Simulation summary

PBEsol gives the (11-20) surface of BiP [R3m] (10.2 Å film) (remark: doubtful) a computed smallest valence-to-conduction band gap at the same k-point of 0.351 eV. PBE0@PBE predicts that 3R-MoSe₂ has a computed smallest valence-to-conduction band gap at the same k-point of 2.680 eV. As measured, MoSe2 (P63/mmc) has a smallest direct gap of 1.55 eV (single crystal, 300 K, A exciton transition energy, exciton binding not added, piezoreflectance). LAK gives wurtzite ZnS(10-10) surface [P6₃mc] (6.7 Å thin film) a computed smallest valence-to-conduction band gap at the same k-point of 3.066 eV. In experiments on bulk ZnS (2H, P63mc), the band gap is 3.91 eV (2 K, gap at Gamma). LDA gives AlPS₄(100) surface [I-4] (11.1 Å thin film) a computed smallest valence-to-conduction band gap at the same k-point of 1.975 eV. PBE0@PBE predicts that corundum-type In₂O₃(0001) surface [R-3c] (9.8 Å thin film) has a computed smallest valence-to-conduction band gap at the same k-point of 3.368 eV. In experiments on bulk In2O3 (cubic bixbyite, Ia-3), the band gap is 2.7 eV (single crystal, photoemission). HSE06@PBE gives mercury phosphide (HgP₄) [P2₁/c] a computed smallest valence-to-conduction band gap at the same k-point of 1.240 eV. vdW-DF-C09 gives cubic CdTe(110) surface (4.7 Å thin film) a computed smallest valence-to-conduction band gap at the same k-point of 2.142 eV. In the lab, bulk CdTe (F-43m) shows a band gap of 1.45 eV (298 K). LDA predicts that Si-I(111) surface (hydrogen-terminated film, 12.6 Å thick) has a computed smallest valence-to-conduction band gap at the same k-point of 1.681 eV. Measurements on bulk Si (crystalline silicon, Fd-3m) find a smallest direct gap of 3.35 eV (E0' transition). HSE06@PBE predicts that silver phosphide (AgP₂) [P2₁/c] has a computed smallest valence-to-conduction band gap at the same k-point of 1.342 eV. HSE06@PBE predicts that Al₅PAs₄(100) surface [Imm2] (4.0 Å thin film) has a computed smallest valence-to-conduction band gap at the same k-point of 2.763 eV. PBE+D3(BJ) gives aluminum gallium phosphide (Al₃GaP₄) [Cm] a computed smallest valence-to-conduction band gap at the same k-point of 1.762 eV. PBE0@PBE predicts that a 2D form of W₂SSe₃ [P2/m] (number of layers: 2) has a computed smallest valence-to-conduction band gap at the same k-point of 2.627 eV. SCAN predicts that BiPO₄(001) surface [Cmcm] (14.4 Å thin film) has a computed smallest valence-to-conduction band gap at the same k-point of 4.175 eV. PBE0@PBE predicts that a thin (001)-oriented layer of strontium sulfide (SrS) (thickness ~12 Å, Mg replacing the outermost Sr atoms) has a computed smallest valence-to-conduction band gap at the same k-point of 3.458 eV. revPBE+D3 predicts that the (111) surface of magnesium phosphide (Mg₃P₂) [Pn-3m] (10.4 Å thin film) has a computed smallest valence-to-conduction band gap at the same k-point of 1.395 eV. Measurements on bulk Mg3P2 (Ia-3) find a band gap of 1.6 eV (approximate value). HSE03 predicts that rutile HfO₂(001) surface (4.8 Å thin film) has a computed smallest valence-to-conduction band gap at the same k-point of 3.636 eV. Experimentally, bulk HfO2 (monoclinic, P21/c) has a smallest direct gap of 5.61 eV (powder, 300 K, diffuse reflectance). RPBE predicts that GeSiCSn(11-20) surface [P3m1] (7.4 Å thin film) has a computed smallest valence-to-conduction band gap at the same k-point of 0.323 eV. HSE06@PBE gives Sn₃S₄Se₂ [C2/m] a computed smallest valence-to-conduction band gap at the same k-point of 1.717 eV. RPBE predicts that the (110) surface of TiO₂(B) (7.1 Å thin film) has a computed smallest valence-to-conduction band gap at the same k-point of 2.943 eV. When bulk TiO2 (anatase, I41/amd) is measured, the smallest direct gap is 3.5 eV. PBE+D3 predicts that a sheet of BiSbSeTe2 [R3m] (1 layer) has a computed smallest valence-to-conduction band gap at the same k-point of 1.067 eV. LDA gives the (10-10) surface of cinnabar (HgS) [P3₂21] (11.9 Å thin film) a computed smallest valence-to-conduction band gap at the same k-point of 1.443 eV. In the lab, bulk HgS (red, P3121) shows a band gap of 2.07 eV. RPBE predicts that TiSiC₂ [P6₃mc] has a computed smallest valence-to-conduction band gap at the same k-point of 1.274 eV. r2SCAN predicts that a thin (110)-oriented layer of SiO₂ (roughly 12 angstroms thick) has a computed smallest valence-to-conduction band gap at the same k-point of 4.313 eV. HSE06@PBE gives the (110) surface of hafnium tin sulfide (HfSnS₄) [Imma] (7.7 Å thin film) a computed smallest valence-to-conduction band gap at the same k-point of 1.808 eV.